Computed values

Within DFT-HSE06, GeBi2Te4 (#160) is found to have a calculated minimum vertical band gap of 0.680 eV. Measurements on GeBi2Te4 (trigonal, R-3m) find a band gap of 0.19 eV.

CaY2GeO6 (#148) was studied in DFT-HSE06, where its calculated minimum vertical band gap equals 6.360 eV.

Within DFT-HSE06, silver indium telluride (AgInTe2) (#122) is found to have a calculated minimum vertical band gap of 0.984 eV. Experimentally, it has a smallest direct gap of 1.12 eV (300 K, absorption).

Within DFT-HSE06, K5AuSb2 (#166) is found to have a calculated minimum vertical band gap of 1.587 eV.

MgS2 (#205) (biaxially strained by +2% in the (001) plane, cell otherwise fixed) was studied in DFT-PBEsol, where its calculated minimum vertical band gap equals 2.518 eV.

AgBC4N4 (P-43m) (-3% uniaxial strain along [001], other dimensions held) was studied in DFT-HSE06, where its calculated minimum vertical band gap equals 5.979 eV.

wurtzite boron nitride (uniaxially strained by -4.5% along [11-20]) was studied in non-SCC DFTB (tight binding), where its calculated minimum vertical band gap equals 8.349 eV. Experimentally, BN (hexagonal (layered), P63/mmc) has a smallest direct gap of 6.42 eV (film, 300 K, photocurrent excitation spectroscopy).

Within B3LYP+SOC, LuBS3 (#12) is found to have a calculated minimum vertical band gap of 3.112 eV.

PbB2SnO6 (#148) (+3% strain along [0001], no Poisson relaxation) was studied in r2SCAN0+SOC, where its calculated minimum vertical band gap equals 6.222 eV.

Within WC, polonium dioxide (PoO2) (#225) is found to have a calculated minimum vertical band gap of 2.930 eV.

LaScIn2O6 (R-3) (-0.8% uniaxial strain along [11-20]) was studied in DFT-HSE06, where its calculated minimum vertical band gap equals 4.549 eV.

Sr2SeH2 (#164) was studied in DFT-HSE06, where its calculated minimum vertical band gap equals 3.667 eV.

Within DFT-HSE06, ZnTe (F-43m) (-1.2% uniaxial strain along [110]) is found to have a calculated minimum vertical band gap of 2.204 eV. Measurements on unstrained ZnTe (zinc blende, F-43m) find a band gap of 2.25 eV.

K4GaBr5 (#79) was studied in rev-vdW-DF2, where its calculated minimum vertical band gap equals 3.499 eV.

Sn4TiS4Se6 (#156) was studied in r2SCAN0, where its calculated minimum vertical band gap equals 2.122 eV.

hexagonal lanthanum oxide (#164) (shear strain of +3.6% between the [0001] and [11-20] directions) was studied in DFT-HSE06, where its calculated minimum vertical band gap equals 5.398 eV. Experiment gives La2O3 (C-form, Ia-3) an optical gap of 5.6 eV (film, onset of strong absorption, UV absorption edge).